Simulation summary

formula, symmetry, case, method, remark, result, expt.
K4CaSnSe2Te2, "Pm, monoclinic", -, r2SCAN+rVV10+SOC, -, calculated smallest direct gap 1.461 eV, -
CuAlSnS4, "I-4, tetragonal", in the CuAlSnSe4 lattice, BLYP, -, calculated smallest direct gap 0.980 eV, -
BiSeBr, "P21/m, monoclinic", -, DD-r2SCANH+SOC, -, calculated smallest direct gap 1.904 eV, "BiSeBr (Pnma): smallest direct gap = 1.54 eV (film, room-temperature photoluminescence peak)"
Mg2CdZnTe4, "Cm, monoclinic", "+1.5% strain along [010], no Poisson relaxation", SCAN, -, calculated smallest direct gap 1.755 eV, -
InGa3SbAs3, "Amm2, orthorhombic", -, r2SCAN+SOC, -, calculated smallest direct gap 0.182 eV, -
Cd2PbZnSTe3, "Amm2, orthorhombic", -, r2SCANh+SOC, -, calculated smallest direct gap 0.859 eV, -
KAg3ZrSe4, "P-43m, cubic", "+1.6% strain along [110], no Poisson relaxation", r2SCAN, -, calculated smallest direct gap 2.126 eV, -
SiC, "Imm2, orthorhombic", "(001) biaxial strain, ε = +3%", GFN1-xTB (tight binding), -, calculated smallest direct gap 1.982 eV, "unstrained SiC (cubic, F-43m): smallest direct gap = 6.0 eV (300 K)"
CsK2InCl6, "R3, rhombohedral", -, SG4, -, calculated smallest direct gap 3.977 eV, -
Tl2MoO2S2, C2/c, -, HSE06, -, calculated smallest direct gap 3.064 eV, -
Rb2ZrCl4Br2, I4/m, -, DD-RSH-CAM, -, calculated smallest direct gap 6.629 eV, "Rb2ZrCl4Br2 (alloy, Fm-3m): optical gap = 3.78 eV (optical band gap)"
ZnGeAs2, P-4m2, -, HSE06, doubtful, calculated smallest direct gap 0.303 eV, ZnGeAs2 (I-42d): band gap = 1.15 eV
AgAlSSe, "I212121, orthorhombic", -, r2SCAN, -, calculated smallest direct gap 2.167 eV, -
CsLiHfF6, "P312, trigonal", -, LDA, -, calculated smallest direct gap 6.991 eV, -
BaNaN, I4mm, -, PBEsol+D3(BJ), -, calculated smallest direct gap 0.390 eV, -
Sr4SeS5, "Cm, monoclinic", -, OFR2, -, calculated smallest direct gap 1.775 eV, -
Al3P2As, C222, at 3 GPa, r2SCAN0, -, calculated smallest direct gap 2.959 eV, -
In4AlSb5, "I-4m2, tetragonal", -, HSE06, -, calculated smallest direct gap 0.632 eV; hole mass (harmonic mean over directions) 0.087 m_e, -
TlClBr2, P1, -, DD-RSH-CAM+SOC, -, calculated smallest direct gap 3.511 eV, -
Rb2TeS2, Cmc21, +3% biaxial strain in the (001) plane, B3PW91, -, calculated smallest direct gap 2.355 eV, -
Ag2YBiTe4, P2/m, on the lattice of Na2YBiTe4, HSE06, -, calculated smallest direct gap 1.182 eV, -
AlPS2Se2, "P1, triclinic", -, HSE06, -, calculated smallest direct gap 3.153 eV, -
Sn5S4Se, I4/mmm, on the lattice of Pb5S4Se, r2SCAN+SOC, doubtful: the gap is so narrow that the bands may be crossed or inverted, calculated smallest direct gap 0.048 eV, "SnS0.8Se0.2 (alloy, orthorhombic, Pnma): smallest direct gap = 1.2 eV (film, UV-Vis transmission)"
GaAl2N3, "P4/nmm, tetragonal", at 20 GPa, DD-r2SCANH, -, calculated smallest direct gap 5.065 eV, "GaAl2N3 (alloy, P63mc): band gap = 4.87 eV (film, optical transmittance and reflectance)"